Computed values

C14H8S2 [P21/c] (at 2 GPa) was studied in SCC-DFTB+LJ (tight binding), where its computed band gap equals 2.70 eV.
AlRe5 [Cmmm] was studied in WC, where its computed band gap equals 0.00 eV.
VW2Se4Te2 [P3m1] was studied in HSE06+D3(BJ) (remark: doubtful), where its computed band gap equals 0.41 eV.
Within SCAN0, C28H12F4N4O2S2 [P-1] (at 1 GPa) is found to have a computed band gap of 1.50 eV.
NbHf2Se2Te4 [P3m1] was studied in LDA+SOC, where its computed band gap equals 0.00 eV.
In experiments on unstrained ZnP2 (P41212), the band gap is 2.22 eV (4.2 K, indirect absorption edge). ZnP2 [R3m] (-0.5% (11-20) biaxial strain) was studied in r2SCAN, where its computed band gap equals 0.00 eV.
C6H9N5Pd [P-1] was studied in optB88-vdW, where its computed band gap equals 2.98 eV.
Tl4CdHgSi2Se8 [P-42m] (on the lattice of Tl4CdHgSi2Te8) was studied in GW (G₀W₀@r2SCAN), where its computed band gap equals 1.86 eV.